First-principles data

We ran r2SCAN+rVV10 on monoclinic Y2Sc2AlN5 (No. 12) and found that its average volume per atom is 12.1 Å3/atom.
When a 2D form of rhombohedral bismuth(III) telluride (No. 160) (N = 2 layers) is calculated with r2SCAN+D3(BJ), the m_e* is 0.10 m_e.
We ran SOGGA on the point defect Au_Cd in tetragonal Y2CdGe2 (No. 127) (1 in every 6 substituted) (remark: doubtful: it includes the strain energy of another functional's geometry) and found that its substitution energy is -0.29 eV.
When the neutral point defect V_O in rhombohedral Y3NO3 (No. 166) (28-atom simulation cell, with respect to the elemental phases) is calculated with HSE06 (remark: doubtful: it includes the strain energy of another functional's geometry), the E_form is 6.76 eV.
When monoclinic Sn3Ge3Si (No. 8) is calculated with SCAN, the mean density of states in a window of roughly ±0.4 eV centred on E_F is 0.061 states/eV per atom.
When the point defect Ti_V in cubic VWMoMn (No. 216) (1 in every 8 substituted) is calculated with r2SCAN (remark: doubtful: the cells may be in different spin or electronic states, so their differences needn't come from the stated change), the a is 6.128 Å, the average of the 8 shortest interatomic distances from the doping site is 2.673 Å and the relative change in mean atomic volume is 4.446 %.
We ran HSE06 on the point defect Zn_Ga (next to 1 In, 1 S and 2 Se) in a sheet of In3GaSe3S (1 in every 4 substituted) and found that its E_vac − E_VBM is 6.19 eV.
We ran r2SCAN on the neutral point defect Bi_Nb in orthorhombic Bi3NbO7 (No. 20) (44-atom simulation cell, with respect to the elemental phases) (remark: doubtful) and found that its E_form is 7.34 eV.
When a neutral O interstitial in CoNi2Cu5 (Pm) (32-atom cell) is calculated with HISS (remark: doubtful: the cells may be in different spin or electronic states, so their differences needn't come from the stated change), the mean density of states in a window of roughly ±0.4 eV centred on E_F is 0.199 states/eV per atom, the spin polarization ratio near the Fermi energy is -5.17 %, the total spin moment m_s of the cell is 14.57 μ_B and the largest local magnetic moment (spin contribution) is 1.913 μ_B.
We ran r2SCAN+D3(BJ)-ATM on the point defect Mg_Ag (next to 12 Ag) in rhombohedral Ag3Cu4 (No. 166) (doped with 16.7% magnesium) and found that its mean density of states in a window of roughly ±0.4 eV centred on E_F is 0.276 states/eV per atom.
We ran HSE06 on rhombohedral Ge6AsNO8F6 (No. 146) (remark: doubtful: it includes the strain energy of another functional's geometry) and found that its excess enthalpy over a mechanical mixture of R3 Ge3NO4F3 and R3 Ge3AsO4F3 is 14.86 meV per atom.
We ran PET-OMat-S (machine-learned potential) on tetragonal AgCuIn2S4 (No. 121) and found that its average volume per atom is 23.4 Å3/atom.
When the (11-20) surface of rhombohedral RbTlI2 (No. 160) (t_film = 12.3 Å) is calculated with TASK, the calculated bandgap is 4.74 eV.
We ran HSE06 on the point defect Au_Mg in hexagonal MgCuP (No. 194) (1 in every 24 substituted) and found that its mean density of states in a window of roughly ±0.4 eV centred on E_F is 0.066 states/eV per atom.
When zinc-blende ZnS (F-43m) is calculated with PBEsol, the static dielectric constant ε_0 is 9.0. Measurements on ZnS (F-43m) find a static permittivity of 8.32 (experimental value quoted from earlier work).
When the neutral point defect V_Ta in tetragonal TaIr (No. 123) (Ta-rich environment, 32 atoms per supercell) is calculated with r2SCAN+SOC, the E_form is 2.38 eV.
When the (0 0 1) surface of monoclinic IrBiP (No. 14) (t_film = 8.8 Å) is calculated with HSE06, the calculated bandgap is 0.00 eV.
We ran SCAN+rVV10 on the point defect Sb_Si in monoclinic KEuSiS4 (No. 11) (1 in every 4 substituted) (remark: doubtful: it includes the strain energy of another functional's geometry) and found that its substitution energy is 1.89 eV.
When the (1 1 0) surface of tetragonal Sr5CaZn4 (No. 123) (t_film = 5.4 Å) is calculated with HSE06 (remark: doubtful), the mean density of states in a window of roughly ±0.2 eV centred on E_F is 0.685 states/eV per atom.
When the point defect P_O (5-fold site) in hexagonal Ca5Ir3O12 (No. 189) (1 in every 24 substituted) is calculated with PBEsol (remark: doubtful: the average over energy may be far from the value at the Fermi level itself, and can even change the other way), the mean density of states in a window of roughly ±0.4 eV centred on E_F is 0.529 states/eV per atom.
We ran PBEsol on orthorhombic ScInCrO6 (No. 42) and found that its median optical transition energy E_med is 5.343 eV and its excess enthalpy over a mechanical mixture of I-42m In2CrO6 and I-42m Sc2CrO6 is 18.10 meV per atom.
When the point defect Sn_Al (site 1 of 2) in tetragonal GaAl4As3Sb2 (No. 119) (1 in every 20 substituted) is calculated with HSE06, the calculated largest E_g near the Fermi energy is 1.204 eV and the calculated gap between the highest occupied and lowest unoccupied levels is 0.000 eV.
We ran PBEsol on the (1 0 0) surface of tetragonal SrMg2Ag4 (No. 139) (t_film = 3.6 Å) and found that its work function is 4.30 eV.
When the point defect Au_Sb in tetradymite-type Sb2SeTe2 (1 in every 14 substituted) is calculated with HSE06, the calculated largest E_g near the Fermi energy is 0.439 eV. As measured, undoped Sb2SeTe2 (R-3m) has a band gap of 0.34 eV (296 K, optical transmission).
We ran LAK on the (11-20) surface of trigonal InAlPSb (No. 156) (t_film = 4.2 Å) (remark: doubtful: it includes the strain energy of another functional's geometry) and found that its surface formation energy is 0.50 J m-2.
We ran PET-OMAD-S (machine-learned potential) on orthorhombic Pb3ZnSTe3 (No. 38) and found that its isotropic shear modulus μ (Hill approximation) is 16.62 GPa, its Young's modulus E in the Hill approximation is 42.85 GPa, its ν_VRH is 0.289, its aggregate compressional wave velocity V_P is 2.755 km s⁻¹, its polycrystalline transverse sound velocity is 1.500 km s⁻¹ and its Debye characteristic temperature from elastic data is 158.6 K.
We ran PBEsol on the (100) surface of TiGeO4 (C2/m) (9.3 Å film) and found that its E_vac − E_VBM is 6.21 eV.
We ran LDA on the (110) surface of PuIn (P4/mmm) (11.0 Å film) and found that its magnetization M is 2.76 μB per atom.
When orthorhombic ScHfRuIr (No. 44) is calculated with r2SCAN, the mean density of states in a window of roughly ±0.4 eV centred on E_F is 0.266 states/eV per atom, the isotropic shear modulus μ (Hill approximation) is 98.77 GPa, the Young's modulus E in the Hill approximation is 253.5 GPa, the ν_VRH is 0.283, the aggregate compressional wave velocity V_P is 5.048 km s⁻¹ and the polycrystalline transverse sound velocity is 2.776 km s⁻¹.
When rhombohedral RbKCl2F12 (No. 148) is calculated with DD-RSH-CAM, the calculated bandgap is 6.88 eV.
We ran PET-OMAD-S (machine-learned potential) on rhombohedral LiAuH2 (No. 166) and found that its isotropic shear modulus μ (Hill approximation) is 18.53 GPa, its Young's modulus E in the Hill approximation is 48.74 GPa, its C11 is 61.94 GPa, its C12 is 34.17 GPa, its C13 is 26.71 GPa and its C33 is 101.8 GPa.
We ran PBEsol on orthorhombic V4AlC2 (No. 63) and found that its mean density of states in a window of roughly ±0.4 eV centred on E_F is 0.639 states/eV per atom.